Calculated properties

We ran r2SCAN, from the Fermi surface on Ga4Ca (space group I4/mmm, no. 139) and found that its average Drude plasma frequency is 4.99 eV.
When GeVO4 (space group I41md) is calculated with r2SCAN+U, the MFP above which phonons contribute half of κ_L at room temperature from the Boltzmann transport equation with r²SCAN+U is 48.5 nm and the four-phonon scattering fraction for heat-carrying modes at room temperature from the Boltzmann transport equation with r2SCAN+U is 3.9 %.
We ran DFT-r2SCAN on PtTm3 (space group Pnma, no. 62) and found that its E_form is -0.83 eV atom⁻¹.
We ran Boltzmann equation in the hybrid HSE06 on ZrSiO4 (space group I41/amd) and found that its HSE06 BTE fraction of phonon thermal conductivity arising from intermode tunneling at room temperature is 1.94 %, its max/min LTC anisotropy at room temperature (DFT-HSE06 + BTE) is 1.22, its lattice thermal conductivity along the least conductive direction at room temperature (BTE, HSE06) is 19.43 W/m·K, its mean fractional phonon linewidth ⟨Γ/ω⟩ at room temperature from HSE06 is 0.9 % and its average lattice thermal conductivity at room temperature (HSE06) is 20.84 W/m·K. In the lab, ZrSiO4 (I41/amd) shows a thermal conductivity of 5.02 W/(m K) (zircon, ceramic, 298 K).
When Ga2(C8H22N2)(PO4)2F2 (space group P-1) (no spin) is calculated with r2SCAN+D4, the V/N is 9.3 Å³/atom.
When α-W2La2O9 is calculated with r2SCANh, of the electrons alone, at long wavelengths, the linear birefringence is 0.157 and the refractive index (RI) is 2.079.
We ran r2SCAN+U on Mg11Mn2O13 (space group Immm) and found that its net magnetization is 0.00 Bohr magnetons per atom.
We ran DFT-r2SCAN on Ir4SrB4 (space group P42/n, no. 86) and found that its volumetric mass density is 12.75 g/cm^3, its decomposition energy (negative if stable) is -9 meV/atom, its cohesive energy per atom is 6.65 eV atom⁻¹ and its D(E_F) is 0.51 per eV per atom.
When Co4K10O9 (space group P1, no. 1) is calculated with r2SCAN+U, the e_33,max is 0.30 C/m2, the largest thin-film transverse piezoelectric coefficient e31,f is 0.52 C/m2 and the hydrostatic charge constant (d_h) is 3.8 pC/N.
We ran DFT-r2SCAN on Mg2GaCr3S8 (space group R-3m) and found that its K_0 is 87 GPa.
We ran DFT-r2SCAN on chalcopyrite cadmium silicon arsenide and found that its κ_L along a at room temperature (BTE, r2SCAN) is 7.97 W/m·K, its b-axis lattice thermal conductivity at room temperature from the Boltzmann transport equation with r2SCAN is 7.97 W/m·K, its lattice thermal conductivity along the c axis at room temperature (BTE, r2SCAN) is 7.13 W/m·K, its phonon mean free path at 50% cumulative lattice thermal conductivity at room temperature (BTE, r2SCAN) is 242.1 nm, its r2SCAN-BTE orientationally averaged lattice thermal conductivity at room temperature in the isotopically pure limit is 7.80 W/m·K and its 4ph scattering rate Γ_4ph normalised by the total rate for heat-carrying modes at room temperature (BTE with r2SCAN force constants) is 13.7 %.
We ran DFT-r2SCAN on PrAlGe (space group I41md) and found that its volumetric mass density is 5.87 g/cm^3, its decomposition energy (negative if stable) is -70 meV/atom and its D(E_F) is 0.06 per eV per atom.
When a PtSrSi(110) slab (space group P213, no. 198) is calculated with DFT-r2SCAN, the work function is 2.44 eV.
When perovskite yttrium chromite is calculated with DFT-r2SCAN, the phonon mean free path at 50% cumulative lattice thermal conductivity at room temperature (BTE, r2SCAN) is 64.4 nm and the 4ph scattering rate Γ_4ph normalised by the total rate for heat-carrying modes at room temperature (BTE with r2SCAN force constants) is 5.4 %.
When a GeAs4O12(100) slab (space group Pbcn, no. 60) is calculated with DFT-r2SCAN, the surface energy is 0.53 J m⁻².
When D03 WTa3 is calculated with DFT-r2SCAN, the K_0 is 230 GPa.
When Nb5NaSe8 (space group C2/m, no. 12) is calculated with DFT-r2SCAN, the E_form is -1.02 eV atom⁻¹.
We ran r2SCAN+rVV10 on Cu3AsS4 (space group I-42m, no. 121) (temperature: 300) (remark: without scattering by electrons) and found that its phonon thermal conductivity κ_ph in the direction where it is highest, from the Boltzmann equation with r2SCAN at room temperature is 5.89 W/m·K, its r2SCAN-BTE orientationally averaged lattice thermal conductivity at room temperature in the isotopically pure limit is 5.68 W/m·K, its κ_L along a at room temperature (BTE, r2SCAN) is 5.89 W/m·K, its b-axis lattice thermal conductivity at room temperature from the Boltzmann transport equation with r2SCAN is 5.89 W/m·K and its lattice thermal conductivity along the c axis at room temperature (BTE, r2SCAN) is 5.16 W/m·K. In experiments on Cu3AsS4 (Pmn21), the thermal conductivity is 3.02 W/(m K) (300 K).
We ran a learned potential, harmonic, on a structure that the potential relaxed and DFT didn't on Fe2TiO5 (space group Cmcm) and found that its lowest Γ-point optical phonon frequency from a machine-learned potential (negative if imaginary) is 126 cm^-1, its ω_max(Γ) (MLIP, no LO-TO splitting) is 803 cm^-1, its lowest phonon frequency at cell-doubling wavevectors from a machine-learning potential (negative if imaginary) is 69 cm^-1, its MLIP minimum phonon frequency ω_min (negative if imaginary, otherwise 0) is 0 cm^-1, its highest phonon frequency from a machine-learned interatomic potential is 843 cm^-1 and its average phonon frequency from a machine-learning interatomic potential is 377 cm^-1.
When Li2Ti3NbN6 (space group C2/m) is calculated with DFT-r2SCAN, the K_0 is 224 GPa.
When defect chalcopyrite zinc thiogallate is calculated with DFT-HSE06, the calculated minimum direct band gap is 3.49 eV and the volumetric mass density is 3.71 g/cm^3. Experimentally, it has a density of 3.8 g/cm³ (defect chalcopyrite, structure uncertain).
When In5Au2Mg4 (space group P2/m, no. 10) is calculated with r2SCAN, for the best-conducting or the mean polarisation, the lowest plasmon energy (best-conducting or mean polarization) is 10.95 eV.
When ordered InSb0.5P0.5 (space group I-42d, no. 122) is calculated with strained cells' levels (r2SCAN, without spin-orbit coupling), the conduction-band deformation potential is 7.2 eV.
We ran r2SCAN+U on the (001) surface of LaMoO3 (space group Pnma) and found that its surface energy is 1.51 J m⁻².
We ran r2SCAN+rVV10 on the (110) surface of Zr3Ag4Zn2 (space group Cccm) and found that its surface energy is 1.93 J m⁻².
We ran DFT-r2SCAN on Y2CaTe4 (space group P2/m, no. 10) and found that its phonon thermal conductivity κ_ph in the direction where it is highest, from the Boltzmann equation with r2SCAN at room temperature is 4.18 W/m·K.
When chalcopyrite magnesium silicon arsenide is calculated with G0W0 from r2SCAN, the calculated minimum direct gap minus fundamental gap from G0W0, excluding exciton binding is 0.00 eV.
We ran DFT-r2SCAN on Be2PN3 (space group Cmc21) and found that its Debye sound velocity is 8.53 km/s, its longitudinal sound velocity along the fastest direction is 13.48 km/s, its slowest speed of sound in any crystal direction is 7.15 km/s, its polycrystalline acoustic impedance is 39.8 MRayl and its minimum lattice thermal conductivity at room temperature (Cahill model) is 1.88 W/m·K.
When Ce7La4O20 (space group P-1, no. 2) is calculated with DFT-r2SCAN, the ε_s is 26.5.
When B2 CoFe (space group Pm-3m, no. 221) is calculated with PBEsol, quasi-harmonic to first order, the mean linear thermal expansivity at room temperature calculated with the PBEsol functional is 7.6 ppm/K, the DFT-PBEsol average linear TEC in the range 300–1000 K is 8.1 ppm/K, the GGA-PBEsol mean Grüneisen coefficient at room temperature is 1.41 and the α_V B_T (300 K, PBEsol) is 4.92 MPa/K.
When KC2O2N5 (space group P21/c) is calculated with DFT-r2SCAN, the V/N is 13.5 Å³/atom.
We ran DFT-r2SCAN on the (001) surface of Cu2MgGeTe4 (space group I-42m) and found that its valence band maximum below the vacuum level is 4.90 eV.